At the PBEsol+U level, cubic TiSrO3 (space group Pm-3m) shows an atomic volume of 12 Å³ per atom. As measured, TiSrO3 (Pm-3m) has a volume of 11.85 Å³/atom (diffraction). According to r2SCAN, Cd4Mg2Se5S (space group P1) has an atomic volume of 27 Å³ per atom. According to HSE06, zircon-type VLuO4 (space group I41/amd) (under biaxial strain of -3% in the (001) plane) has a CBM effective mass of 1.07 m0. According to HSE06, ordered MnSn0.5Ge0.5 (space group I4mm) (under biaxial strain of +3% in the (001) plane) has a DOS near EF (about ±0.2 eV) of 0.204 states/eV per atom, an avg. Fermi velocity vF of 2.184 10⁵ m/s, a total energy per atom referenced to zero strain of 17.65 meV/atom and an average in-plane normal stress (+ tensile, − compressive) of 6.289 GPa. At the r2SCAN level, ordered Ga0.375Al0.625N (space group P1) (P1 ordering, 58% unlike pairs) shows a mass per unit volume of 4.394 g cm⁻³, a mean NN distance of 1.896 angstrom, a cell length a of 5.067 angstrom, a unit-cell parameter b of 5.429 angstrom and a lattice constant c of 6.267 angstrom. According to N12, Sn2AlPd9 (space group P4/mmm) has a theoretical energy band gap of 0.0 eV. At the MACE-MPA-0 (machine-learned potential) level, Al4B3P3As4 (space group R3m) shows an enthalpy of formation of -0.1 eV/atom. At the PBEsol level, AlGa2B2P5 (space group R3m) shows a harmonic average of the effective mass of holes over crystal directions of 0.309 m0. According to TM, VTaSi6C8 (space group Pm) (under uniaxial strain of +3% in the [100] direction) has a reflectance at 589 nm of 32.95 %, a refractive index n (λ = 589 nm) of 3.453, an extinction coefficient k at 589 nm of 0.879, a refractive index n (λ = 193 nm) of 2.975 and an extinction coefficient k at 193 nm of 1.956. At the PET-OMAD-S (machine-learned potential) level, AlPt2Mg (space group P4/mmm) (remark: without LO-TO splitting) shows a highest-frequency Γ mode without LO–TO splitting of 342 1/cm. At the rSCAN level, wurtzite ZnSe (remark: doubtful: it includes the strain energy of another functional's geometry) shows an enthalpy of formation of -0.8 eV/atom. In experiments on ZnSe (F-43m), the formation enthalpy is -160 kJ/mol, or -0.85 eV/atom (298 K, thermochemical tables). At the r2SCAN level, PtTe (space group P63/mmc) shows an atomic volume of 22 Å³ per atom. In the lab, it shows a volume of 19.93 Å³/atom (diffraction). At the PBEsol level, Al5In2P3As4 (space group R3m) (under 3 GPa) shows an atomic volume of 22 Å³ per atom. According to MACE-MPA-0 (machine-learned potential), TaPd2Cu (space group Fmmm) has an atomic volume of 15 Å³ per atom. At the PBEsol level, hcp Fe (spiral magnetic structure, 120° turn angle) shows a cell length a of 2.428 angstrom, a lattice constant c of 3.836 angstrom, a mass per unit volume of 9.469 g cm⁻³ and a mean NN distance of 2.376 angstrom. As measured, Fe (α, bcc, Im-3m) has a density of 7.85 g/cm³ (293 K). According to LDA, W3ZrS8 (space group P-6m2) has an atomic volume of 18 Å³ per atom. At the PBEsol level, AlCoRhMn (space group P-42m) shows an enthalpy of formation of -0.4 eV/atom. At the PET-OMAD-S (machine-learned potential) level, In4Rh2IrBa (space group R-3m) (under biaxial strain of +1.5% in the (11-20) plane) shows an atomic volume of 22 Å³ per atom. According to HSE06, MnIn (space group P4/mmm) has a transverse elastic wave velocity in the polycrystal of 1.956 km/s and a Debye temperature from elastic constants of 238.9 K. According to PET-MAD-S 1.6+D3(BJ) (machine-learned potential), LiH2I (space group P21/m) (under biaxial strain of +0.75% in the (001) plane) has an atomic volume of 19 Å³ per atom. According to PET-MAD-S 1.6 (machine-learned potential), ordered Mg0.5Hg0.5S0.25Se0.75 (space group P3m1) has a bulk elastic modulus of 48 GPa. According to r2SCAN, Pt5Co3 (space group Cmmm) (FM spin arrangement) (remark: doubtful: the run may have ended in a false, metastable or unconverged electronic or spin state) has a DOS near EF (about ±0.4 eV) of 0.863 states/eV per atom and a DOS spin polarization near EF of -50.80 %. According to PET-MAD-S 1.6 (machine-learned potential), TiW3C2Ge2 (space group P3m1) has a Hill-averaged shear modulus GH of 87.92 GPa, a Hill Young's modulus EH of 227.9 GPa, a C11 of 277.8 GPa, a C12 of 118.9 GPa, a C13 of 153.0 GPa and a C33 of 276.0 GPa. According to MACE-MPA-0 (machine-learned potential), VRe3Te8 (space group R-3m) (remark: doubtful: it includes the strain energy of another functional's geometry) has an enthalpy of formation of 0.1 eV/atom. At the PBEsol level, RuSn2HfBa4O12 (space group R-3m) shows a harmonic average of the effective mass of holes over crystal directions of 3.463 m0 and a largest on-site spin moment of 1.370 μ_B. At the LDA level, AgPt2Fe (space group P4/mmm) shows a DOS near EF (about ±0.2 eV) of 0.686 states/eV per atom, an avg. Fermi velocity vF of 4.962 10⁵ m/s, a DOS spin polarization near EF of -25.83 %, a largest on-site spin moment of 2.776 μ_B, a MAE per atom (> 0 for easy axis) of 1.124 meV/atom and a uniaxial magnetocrystalline anisotropy constant Ku (positive for easy axis) of 12.38 MJ/m³. At the r2SCAN level, L12 Al3Ti (space group Pm-3m) (under biaxial strain of -0.75% in the (001) plane) shows a DOS near EF (about ±0.2 eV) of 0.546 states/eV per atom, an avg. Fermi velocity vF of 5.424 10⁵ m/s, a total energy per atom referenced to zero strain of 1.383 meV/atom and an average in-plane normal stress (+ tensile, − compressive) of -1.886 GPa. At the PBEsol level, ordered LiNbSe1.5S0.5 (space group P3m1) shows a wavenumber of the lowest-lying optical phonon at the Brillouin zone centre (negative if imaginary) of 49.66 1/cm. At the optB88-vdW level, InHgTeI (space group P3m1) (under biaxial strain of -0.8% in the (0001) plane) shows a total energy per atom referenced to zero strain of 0.527 meV/atom and an average in-plane normal stress (+ tensile, − compressive) of -0.335 GPa. At the HSE06+D3(BJ) level, EuOBr (space group P4/nmm) shows a magnetization M of 2.0 μ_B/atom. At the PBEsol+DMFT level, Al2Mn2Si (space group P-3m1) shows a theoretical energy band gap of 0.0 eV. According to HSE06, Ag3Pt4W (space group I4/mmm) has an atomic volume of 16 Å³ per atom.